In the lab, undoped PbS0.5Se0.5 (alloy, Fm-3m) shows a band gap of 0.33 eV (300 K). Calculations on neutral hydrogen at an interstitial site (H(i)) in Pb2SSe [Cm, #8] (simulation box of 36 atoms) with HSE06 hybrid DFT yield a calculated widest DOS gap near the Fermi level EF of 0.751 eV and a calculated E_LUMO − E_HOMO of 0.000 eV.
With HISS, we obtain for aluminum substituting for gallium (AlGa) (site 2 of 4) in Ga8PAs7 [R3, #146] (1 out of 16) a calculated widest DOS gap near the Fermi level EF of 0.466 eV and a calculated E_LUMO − E_HOMO of 0.466 eV.
With r2SCAN meta-GGA, we obtain for Al3Ga4N7 [Cm, #8] a calculated widest DOS gap near the Fermi level EF of 3.145 eV and a calculated E_LUMO − E_HOMO of 3.145 eV.
Calculations on Al21Si2P10As9 [P1, #1] (middle pair) with TPSS yield a calculated widest DOS gap near the Fermi level EF of 1.154 eV and a calculated E_LUMO − E_HOMO of 0.000 eV.
With PBEsol0, we obtain for neutral interstitial hydrogen (H(i)) in PdKCsH4 [I-4m2, #119] (simulation box of 56 atoms) a calculated widest DOS gap near the Fermi level EF of 2.508 eV, a calculated E_LUMO − E_HOMO of 2.508 eV, a total magnetization of the cell of 1 μ_B and a largest on-site spin moment of 0.342 μ_B.
With r2SCAN+D3(BJ)-ATM, we obtain for neutral copper at an interstitial site (Cu(i)) in VNaCs2O4 [P2_1/m, #11] (simulation box of 32 atoms) a calculated widest DOS gap near the Fermi level EF of 2.864 eV and a calculated E_LUMO − E_HOMO of 0.080 eV.
With AM05, we obtain for tellurium substituting for sulfur (TeS) (site 1 of 2) in In2Ag2S3Se [C2, #5] (1 out of 12) a calculated widest DOS gap near the Fermi level EF of 0.317 eV and a calculated E_LUMO − E_HOMO of 0.317 eV.
Calculations on a neutral sulfur vacancy defect (VS) (site 2 of 2) in Zn2Cd2S3Se [Fmm2, #42] (simulation box of 32 atoms) with HSE06 hybrid DFT yield a calculated widest DOS gap near the Fermi level EF of 1.969 eV and a calculated E_LUMO − E_HOMO of 1.969 eV.